DFT results

HSE06 hybrid DFT gives the (110) surface plane of V2Mg2O7 (space group C2/m) (film 5.0 angstroms in thickness) a calculated electronic band gap of 4.55 eV.
BLYP gives Y4CSeS2 (space group P2/m) (remark: doubtful: it includes the strain energy of another functional's geometry) a ΔHf of -1.67 eV per atom.
DFT (PBEsol) gives the (110) surface plane of ordered Zr0.75Ti0.25Rh (space group P4/mmm) (film 4.4 angstroms in thickness) an E_surf of 1.72 J/m2.
r2SCAN meta-GGA predicts that the (010) surface plane of Ga6NiCo5 (space group Cmmm) (film 6.0 angstroms in thickness) (remark: doubtful) has an electron work function of 4.75 eV.
DFT (PBEsol) predicts that Ta4Sr3Ba2O15 (space group P3m1) has a ΔHf of -3.14 eV per atom.
r2SCAN meta-GGA gives the (110) surface plane of CsBr2 (space group I4/mmm) (film 3.4 angstroms in thickness) an electron affinity (EA) of 3.24 eV.
r²SCAN+rVV10 predicts that Cu3AsS4 (space group I-42m) has a density of states within about 0.4 eV of the Fermi energy of 0.170 states/eV per atom.
DFT (PBEsol) predicts that WLuO4 (space group P2/c) has a density of states within about 0.4 eV of the Fermi energy of 0.429 states/eV per atom.
r2SCAN meta-GGA predicts that the (001) surface of orthorhombic TlO4Cl (space group Pnma) (11.2 Å film) has a calculated electronic band gap of 5.44 eV.
MS-PBEl predicts that the (11-20) surface plane of Al2YbSi2 (space group P-3m1) (film 8.3 angstroms in thickness) (remark: 4f levels left out) has an ionisation energy of 3.87 eV.
rVV10 gives a 2D sheet of Nb2PtTe6 (space group C2/m) (1-layer slab) a density of states within about 0.2 eV of the Fermi energy of 0.262 states/eV per atom.
optB88-vdW gives a thin (100)-oriented layer of InScSr (slab thickness of about 7 Å, indexed in the ordered cell, In atoms nearest the surface replaced with Al) (remark: doubtful) an electron work function of 2.63 eV.
HSE06 hybrid DFT predicts that the (110) surface of YPtGa4 (space group Cmcm) (12.2 Å film) has an electron work function of 3.78 eV.
DD-RSH-CAM gives K_{Nb} in ilmenite-type NbLiO3 (space group R-3) (1 out of 8) (remark: doubtful) a calculated largest energy gap near the Fermi level of 3.005 eV. Experimentally, undoped NbLiO3 (R3c) has a band gap of 3.76 eV (powder, diffuse reflectance).
MS0 gives Al-site Bi in V3Al (space group No. 223) (1 in 8) a density of states within about 0.4 eV of the Fermi energy of 1.178 states/eV per atom, a degree of spin polarisation around EF of -13.08 % and a maximum spin magnetic moment on a single atom of 0.460 Bohr magnetons.
DFT (PBEsol) predicts that the (010) surface of Cd4S3Te (space group Cm) (8.5 Å film) has an E_surf of 0.29 J/m2.
vdW-DF gives Bi substituting for In in AgInTe2 (space group I-42d) (1 in 10) (remark: doubtful: it includes the strain energy of another functional's geometry) a ΔE_sub of 0.88 eV.
HSE06 hybrid DFT gives LiCsTeBr5Cl (space group P1) a mixing energy relative to CsLiTeCl6 and CsLiTeBr6 in the P312 structure of -0.183 meV atom⁻¹.
HISS predicts that the (10-10) surface plane of Fe3La2 (space group P-3m1) (film 10.5 angstroms in thickness) has a calculated electronic band gap of 0.00 eV.
r2SCAN meta-GGA predicts that TiAlSiN (space group P6_3mc) has a density of states within about 0.2 eV of the Fermi energy of 0.571 states/eV per atom.
HSE06 hybrid DFT predicts that substitutional vanadium on the zinc site in ZnSiO3 (space group Ibam) (1 out of 8) has a calculated gap between the highest occupied and lowest unoccupied levels of 1.504 eV, a total magnetization of the cell of 3 Bohr magnetons and a maximum spin magnetic moment on a single atom of 2.268 Bohr magnetons.
MACE-MPA-0 (machine-learned potential) gives Al2Cu2Co3 (space group R3m) an elastic stiffness c44 of 54.46 GPa, a Hill-averaged Poisson ratio of 0.317, an isotropic aggregate VP of 5.713 km s⁻¹, a polycrystalline shear wave velocity of 2.957 km s⁻¹ and a Debye temperature derived from elastic moduli of 424.5 K.
rev-vdW-DF2 predicts that Cu3AgN4C4O4 (space group P-1) (remark: doubtful) has an atomic volume of 14.4 Å^3/atom.
WC predicts that the (110) surface of MgRh2Al (space group P4/mmm) (10.6 Å film) has a density of states within about 0.2 eV of the Fermi energy of 0.395 states/eV per atom.
rVV10 gives neutral V_{Ga} (next to 1 In and 3 S) in ordered In0.5Ga0.5S0.375Se0.625 (space group P3m1) (48-atom simulation cell) (remark: doubtful: the moment doesn't fit the electron count, so bands are partly filled on this k-mesh) a calculated gap between the highest occupied and lowest unoccupied levels of 0.000 eV.
HSE06 hybrid DFT predicts that Si_{Ge} in Ti3Ge (space group I4/mmm) (1 out of 9) has a density of states within about 0.4 eV of the Fermi energy of 0.673 states/eV per atom.
MACE-MPA-0+D3(BJ) (machine-learned potential) predicts that a 2D sheet of ordered HfS0.5Se1.5 (space group P2_1/m) (1-layer slab) has a ΔHf of -1.36 eV per atom.
SCAN+rVV10 gives Nb3Mo5 (space group Im-3m) a calculated electronic band gap of 0.00 eV.
r2SCAN meta-GGA predicts that neutral F_{i} in ZnAg2BaF8 (space group P-1) (36-atom simulation cell) has a maximum host-atom displacement of 0.433 Å.
GAM predicts that the (110) surface plane of Au4Mn3 (space group I4/mmm) (film 11.7 angstroms in thickness) (remark: not the ground state) has a density of states within about 0.2 eV of the Fermi energy of 0.579 states/eV per atom, a degree of spin polarisation around EF of -44.61 % and a maximum spin magnetic moment on a single atom of 4.222 Bohr magnetons.
r2SCAN meta-GGA gives the (010) surface of Ta3W3Mo2 (space group Immm) (11.3 Å film) a density of states within about 0.2 eV of the Fermi energy of 0.603 states/eV per atom.
WC predicts that the (100) surface plane of In2AuPd2 (space group P4/mbm) (film 7.4 angstroms in thickness) has a density of states within about 0.2 eV of the Fermi energy of 0.371 states/eV per atom.